Calculated properties

We ran GAM on Fe$_{4}$Co$_{5}$ [#139] and found that its enthalpy of formation is -0.07 eV per atom. We ran PBEsol on As$_{3}$N$_{5}$ [#15] and found that its lowest Γ-point phonon frequency excluding acoustic modes (imaginary reported as negative) is -196.7 cm^-1, its mean clamped-ion dielectric constant is 5.183 and its mean long-wavelength refractive index is 2.277. We ran SevenNet-l3i5 (machine-learned potential) on Cr$_{8}$Pt [#139] and found that its atomic volume is 12.1 Å³ per atom. When La$_{4}$Al$_{2}$O [#139] is calculated with mBEEF, the atomic volume is 28.6 Å³ per atom. We ran PBEsol on MnIrCoAl [#129] (+2.4% uniaxial strain along [001], other dimensions held) (remark: doubtful) and found that its spin-orbit-induced magnetic anisotropy energy (positive for an easy axis) is 0.333 meV per atom and its uniaxial magnetocrystalline anisotropy constant K$_{u}$ (positive for easy axis) is 4.175 MJ/m³. We ran SevenNet-l3i5 (machine-learned potential) on Au$_{2}$Ag$_{2}$Ga [#63] (remark: without LO-TO splitting) and found that its maximum zone-center phonon frequency (no LO-TO splitting) is 180 cm^-1. When K$_{2}$S$_{3}$ [#36] (+0.8% uniaxial strain along [100]) is calculated with PBEsol, the distance from K to its farthest first-shell neighbor is 3.577 Å and the mean transverse strain ε$_{trans}$ is -0.233 %. When Y$_{2}$AuMg [#225] is calculated with HSE06, the density of electronic states g(E) within roughly 0.2 eV on either side of the Fermi level is 0.561 states/eV per atom and the average electron speed at the Fermi level is 5.476 10⁵ m/s. We ran PBEsol on SrAg$_{2}$SnS$_{3}$Se [#1] (-1.5% uniaxial strain along [010]) and found that its atomic volume is 23.7 Å³ per atom. We ran PBEsol on Fe$_{4}$Ti$_{3}$Si [#229] (at 10 GPa) and found that its atomic volume is 11.3 Å³ per atom. We ran PET-MAD-S 1.6 (machine-learned potential) on Ba3Ag2P4 [C2/m] and found that its lowest Γ-point phonon frequency excluding acoustic modes (imaginary reported as negative) is 57.40 cm^-1. When Pb$_{5}$SnS$_{3}$Te$_{3}$ [#156] (-2.4% uniaxial strain along [0001]) is calculated with B3LYP, the calculated direct gap E$_{g}$,dir is 1.132 eV. We ran WC on BiInSe$_{3}$ [#160] and found that its calculated bandgap is 0.78 eV. When BiInSe3 (alloy, R-3m) is measured, the band gap is 0.85 eV (film, optical). When Ga$_{3}$Al$_{3}$Sb$_{2}$PAs$_{3}$ [#8] (+1.5% uniaxial strain along [100]) is calculated with HSE06, the a-axis lattice constant is 7.198 Å, the unit-cell edge length b is 12.24 Å, the c lattice constant is 7.101 Å, the density is 4.460 g cm⁻³, the mean nearest-neighbour (NN) spacing is 2.461 Å and the shortest bond length from P to its first coordination sphere is 2.365 Å. We ran optB88-vdW on Pb$_{2}$ZrO$_{2}$Se$_{2}$ [#139] (+3% uniaxial strain along [110]) and found that its hole conductivity effective mass (directional harmonic mean) is 0.278 m₀. When BaSrO$_{2}$ [#123] is calculated with HISS, the bulk modulus B$_{0}$ is 88 GPa. When K$_{2}$PdH$_{3}$Cl [#38] is calculated with HSE06, the atomic volume is 20.0 Å³ per atom. We ran PET-OMat-S (machine-learned potential) on BaSrMgS$_{2}$I$_{2}$ [#65] and found that its aggregate shear-wave velocity V$_{S}$ is 1.860 km/s and its elastic Debye temperature θ$_{D}$ is 195.9 K. When Ti$_{3}$Fe$_{3}$CN$_{5}$ [#156] is calculated with r²SCAN, the enthalpy of formation is -0.80 eV per atom. When VNb$_{5}$Sn$_{2}$ [#115] (+0.8% biaxial strain in the (100) plane) is calculated with PET-OMat-S (machine-learned potential), the atomic volume is 18.6 Å³ per atom. We ran r2SCAN+D3(BJ) on Mo$_{2}$Se$_{3}$Te [#2] (P-1 order with 41% unlike pairs) and found that its density of electronic states g(E) within roughly 0.4 eV on either side of the Fermi level is 0.269 states/eV per atom and its ΔE relative to the Pm configuration is 7.600 meV per atom. When RaTiF$_{6}$ [#166] is calculated with PBEsol, the calculated bandgap is 4.54 eV. We ran LDA on K$_{4}$Cu$_{2}$AsSb [#38] (-3% uniaxial strain along [100], other dimensions held) and found that its hole conductivity effective mass (directional harmonic mean) is 1.491 m₀. When La$_{2}$FeGaC [#123] (on the lattice of Sc2FeGaC) is calculated with vdW-DF2, the magnetic moment per atom is 0.02 Bohr magnetons per atom.